Computed values

* Ta$_{2}$CrC$_{3}$ in C2/m: DFT (PBEsol) heat of formation -0.4 eV atom⁻¹
* WTe3O12 in Pmm2: rev-vdW-DF2 heat of formation -1.0 eV atom⁻¹
* Sn$_{5}$C$_{3}$Ge$_{2}$ in R3m: DFT-LDA heat of formation 0.4 eV atom⁻¹
* Sr3WO6 in R-3: DFT (PBEsol) heat of formation -2.8 eV atom⁻¹
* Pt$_{3}$NiSi$_{4}$ in Pm: DFT-LDA heat of formation -0.7 eV atom⁻¹
* Sc$_{3}$CoB$_{2}$C$_{2}$ in Imm2: PET-OMat-S (machine-learned potential) heat of formation -0.4 eV atom⁻¹
* ZrNb$_{5}$CN$_{5}$ in P4mm: MACE-MPA-0 (machine-learned potential) heat of formation -1.0 eV atom⁻¹
* Ni$_{3}$Ga$_{4}$ in C2/m: DFT (PBE) heat of formation -0.3 eV atom⁻¹
* InScSbI in P-6m2: PET-OMat-S (machine-learned potential) (remark: doubtful: it includes the strain energy of another functional's geometry) heat of formation -0.4 eV atom⁻¹
* HfSeO5 in Pnma: DFT (PBE) heat of formation -1.8 eV atom⁻¹
* SrScCuS$_{3}$ in Cmcm: DFT (PBE) heat of formation -1.6 eV atom⁻¹
* HfMoO5 in Pm: DFT (PBEsol) heat of formation -2.6 eV atom⁻¹
* KScTi$_{2}$O$_{6}$ in Amm2: r2SCAN meta-GGA heat of formation -3.2 eV atom⁻¹
* niccolite (NiAs): DFT (PBEsol) heat of formation -0.3 eV atom⁻¹ [experimental value: formation enthalpy = -72 kJ/mol (hexagonal, 298 K)]
* HoAgSe2 in I41/amd: DFT (PBEsol) heat of formation -1.2 eV atom⁻¹
* Ca$_{2}$AlTaO$_{6}$ in P4/mmm: r2SCAN meta-GGA heat of formation -3.3 eV atom⁻¹
* V$_{4}$S$_{7}$Se in R3m: r2SCAN meta-GGA (remark: doubtful) heat of formation -1.0 eV atom⁻¹
* TiNbCo$_{6}$ in P4/mmm: SCAN (remark: doubtful: it includes the strain energy of another functional's geometry) heat of formation -0.1 eV atom⁻¹
* Pb$_{3}$Mg$_{2}$S$_{4}$Se in R3m: DFT (PBE) heat of formation -0.8 eV atom⁻¹
* Pt$_{2}$Al in P6$_{3}$/mmc: DFT-LDA (remark: doubtful: it includes the strain energy of another functional's geometry) heat of formation -0.8 eV atom⁻¹ [experimental value: Pt2Al (Pmma): formation enthalpy = -264 kJ/mol (quoted from the de Boer 1988 and Pretorius 1991 compilations)]
* Eu3Pr4Ir3 in P63mc: PBE+U heat of formation -0.4 eV atom⁻¹
* GeTa$_{4}$C$_{4}$Sn in P3m1: AM05 (remark: doubtful: it includes the strain energy of another functional's geometry) heat of formation 0.2 eV atom⁻¹
* Pb$_{2}$HfTiO$_{6}$ in P4/mmm: DFT-LDA (remark: doubtful: it includes the strain energy of another functional's geometry) heat of formation -2.8 eV atom⁻¹
* Cu2Sb in P4/nmm: r2SCAN meta-GGA heat of formation 0.0 eV atom⁻¹ [experimental value: formation enthalpy = -2.75 kcal/mol, or -0.0398 eV/atom]